cubic LiNbRuGe (No. 216) was studied in r²SCANh, where its volume equals 14 Å³ per atom.
Within TM, A15 trivanadium silicide is found to have a volume of 13 Å³ per atom. Experimentally, V3Si (Pm-3n) has a volume of 13.24 Å³/atom (diffraction).
Within MACE-MPA-0 (machine-learned potential), trigonal Cd5MgS5Te (No. 156) is found to have a volume of 27 Å³ per atom.
monoclinic RbCrF3 (No. 12) was studied in GGA-PBEsol, where its volume equals 18 Å³ per atom.
Co6PdNi (Pmm2) was studied in r²SCAN, where its volume equals 11 Å³ per atom.
Within r²SCAN+D4, orthorhombic LiSb3O4F2 (No. 38) is found to have a volume of 15 Å³ per atom.
Within HSE06+D3(BJ), triclinic C16H10ZnN4O2 (No. 2) (P = 3 GPa) is found to have a volume of 9 Å³ per atom.
monoclinic Ti4Ru6Bi2SbAs (No. 8) (-3% (001) biaxial strain) was studied in PET-MAD-S 1.6 (machine-learned potential), where its volume equals 16 Å³ per atom.
monoclinic TaPt2S3Se3 (No. 8) (+3.6% (100) biaxial strain) was studied in r²SCAN+D3(BJ), where its volume equals 21 Å³ per atom.
cubic WGa12 (No. 204) was studied in GGA-PBEsol, where its volume equals 17 Å³ per atom.
Within PET-MAD-S 1.6 (machine-learned potential), rhombohedral In4NPSb2 (No. 160) is found to have a volume of 27 Å³ per atom.
cubic NiRhPdGa (No. 216) was studied in LDA, where its volume equals 13 Å³ per atom.